We ran rMS-RPBEl on Rh4Sn3Pb5 in P-43m (-1.2% uniaxial strain along [110]) and found that its strain energy per atom is 0.183 meV atom⁻¹ and its uniaxial stress σ (positive in tension) is -0.304 GPa.

We ran DFT (LDA) on NaRbSe in P4/nmm and found that its effective mass of electrons is 0.23 m0.

When Ba2OTe in P4/nmm is calculated with WC (remark: doubtful: it includes the strain energy of another functional's geometry), the formation energy per atom is -2.20 eV/atom.

When AlB2-type MnB2 in P6/mmm is calculated with optB88-vdW, the average volume per atom is 7.7 Å³ per atom. As measured, it has a volume of 7.92 Å³/atom (diffraction).

When Tl2Pb2S3 in C2/m (-1% biaxial strain in the (001) plane) is calculated with BEEF-vdW, the average volume per atom is 31.3 Å³ per atom.

When Hf2GaC in P63/mmc is calculated with AM05, the average DOS within approximately ±0.2 eV of the Fermi level is 0.293 states/eV per atom.

When AuIn in P63/mmc is calculated with SevenNet-0 (machine-learned potential), the lowest Γ-point phonon frequency excluding acoustic modes (imaginary reported as negative) is 41.30 cm-1.

We ran HISS on Hf2HgI2Br2 in C2/m and found that its theoretical electronic band gap is 1.33 eV.

When ordered Ni2Ge0.5Si0.5 in P4/mmm is calculated with DFT-PBEsol, the formation energy per atom is -0.31 eV/atom.

We ran SCAN on Ga2Al2As3Sb in Fmm2 (remark: doubtful: it includes the strain energy of another functional's geometry) and found that its formation energy per atom is -0.39 eV/atom.

We ran r²SCAN+SOC on HfZn2 in P-3m1 and found that its formation energy per atom is -0.15 eV/atom.

When CrRh3 in Pm-3m is calculated with rSCAN, the average volume per atom is 13.6 Å³ per atom.